Calculations on the (0 1 0) surface plane of Ge3Sn (space group Imm2, orthorhombic) (13.7 Å film, hydrogen-capped) with HSE06 yield an ionisation energy of 4.5 eV. Calculations on Co2CuNi2 (space group P-3m1, trigonal) with PBEsol yield a lattice parameter along the a axis of 2.464 Å, a unit cell dimension c of 10.03 Å, a density ρ of 9.410 g cm⁻³, an average distance from each atom to its closest neighbor of 2.432 Å and a smallest interatomic separation of 2.405 Å. With r2SCAN, we obtain for neutral antisite W on the Ti sublattice (WTi) in AlMo4TiW2 (space group R-3m, rhombohedral) (32-atom cell) a near-Fermi-level density of states (DOS, window half-width ≈ 0.4 eV) of 0.732 states/eV per atom. With sX-LDA, we obtain for Sn substituting for C (next to 1 Si and 3 W) in WSi2C3 (space group P3m1) (8.33% Sn) (remark: doubtful: the cells may differ in a second way, such as a distortion that only some of them made, so their differences needn't come from the stated change) a near-Fermi-level density of states (DOS, window half-width ≈ 0.4 eV) of 0.177 states/eV per atom. With MS-B86bl, we obtain for Nb5S4 (space group I4/m) (remark: doubtful: it includes the strain energy of another functional's geometry) a formation energy from the elements of -0.8 eV atom⁻¹. With SCAN+rVV10, we obtain for the (100) surface of Al2BAs3 (space group I-4m2) (7.5 Å film) an ionisation energy of 5.0 eV. Calculations on Al4Co3Pt (space group R3, rhombohedral) with PBEsol yield a formation energy from the elements of -0.6 eV atom⁻¹. With r2SCAN, we obtain for the (11-20) surface plane of CoFe6 (space group R-3, rhombohedral) (10.5 Å film) a near-Fermi-level density of states (DOS, window half-width ≈ 0.2 eV) of 0.598 states/eV per atom, an electron spin polarization in an energy window around EF of -57.14 % and a largest local magnetic moment (spin contribution) of 2.980 μ_B. Calculations on a substitutional S impurity at the N site (SN) in CCrNW (space group P3m1, trigonal) (1 in 9) with rMS-RPBEl (remark: doubtful: it includes the strain energy of another functional's geometry) yield a ΔE_sub of 1.7 eV. Calculations on the (0 0 1) surface plane of NiSSe (space group P213, cubic) (14.2 Å film) with r2SCAN yield a specific surface energy of 0.3 J/m^2. Calculations on MgNiSc2 (space group P4/mmm, tetragonal) with r2SCAN yield a volume per atom of 19 Å³ per atom. Calculations on the (11-20) surface of Ba2SnTe3 (space group P-3m1) (11.9 Å film) with r2SCAN yield a conduction band minimum below the vacuum level of 2.6 eV. Calculations on a neutral Y monovacancy (VY) (next to 2 Pd and 2 Se) in Pd2Se2Y7 (space group Imm2, orthorhombic) (33-atom cell, from the pure elements) with PET-OMat-S (machine-learned potential) yield a formation energy of 2.0 eV. With r2SCAN, we obtain for neutral antisite S on the As sublattice (SAs) (site 1 of 2) in As3PS2Sc6 (space group C2/m, monoclinic) (36-atom cell, from the pure elements) a formation energy of -1.1 eV. With HSE06, we obtain for a neutral Al self-interstitial (Al_{i}) in Al4MgO7 (space group C2/c, monoclinic) (48-atom cell, from the pure elements) a formation energy of 5.0 eV. With TM, we obtain for Fe3Ge (space group Fm-3m, cubic) a magnetic moment per atom of 1.4 μB/atom. When it is measured, the saturation moment per atom is 1.323 μB (saturation magnetisation).